First-principles data

| Compound | Space group | Case | Functional | Result | measured |
|---|---|---|---|---|---|
| W3Ta2Ti | P4/mmm | - | optPBE-vdW | calculated energy gap 0.00 eV | - |
| ordered TaPTe0.75Se0.25 | C2 | - | LDA | D(E) averaged from about 0.4 eV below to about 0.4 eV above E_F 0.447 states/eV per atom | - |
| TlNiCoMn | F-43m | - | PBEsol+DMFT | largest long-lived d-shell local moment in the paramagnetic state 3.717 μB; highest instantaneous on-site magnetic moment of the d electrons 3.838 μB | - |
| ZnPb6S2Se5 | R3m | - | LDA | volume per atom 31.6 Å^3/atom | - |
| W4Ti | R-3m | - | r²SCAN | D(E) averaged from about 0.2 eV below to about 0.2 eV above E_F 0.448 states/eV per atom | - |
| Ni2ZrSc | Fm-3m | - | r²SCAN | D(E) averaged from about 0.2 eV below to about 0.2 eV above E_F 0.827 states/eV per atom; average band velocity magnitude at E_F 4.163 10⁵ m/s; polarization-averaged intraband plasma energy 5.465 eV; (ρλ)_avg over directions 7.761 10⁻¹⁶ Ω m² | - |
| BeZnSeTe | P3m1 | at 1 GPa | r²SCAN | volume per atom 22.4 Å^3/atom | - |
| SnCaSeO6 | P312 | - | HSE06 | calculated energy gap 4.40 eV | - |
| RuNaF6 | P312 | - | HSE06 | max. atomic spin moment m_s 1.898 μB | - |
| α-As2Te3 | C2/m | - | r2SCAN+D3(BJ) | volume per atom 29.1 Å^3/atom | volume = 28.47 Å³/atom (diffraction) |
| VZrBr6 | P-31m | at 3 GPa | HSE06+D3(BJ) | calculated energy gap 2.20 eV | - |
| GaV4C2As | P-6m2 | - | optB88-vdW | D(E) averaged from about 0.2 eV below to about 0.2 eV above E_F 0.589 states/eV per atom | - |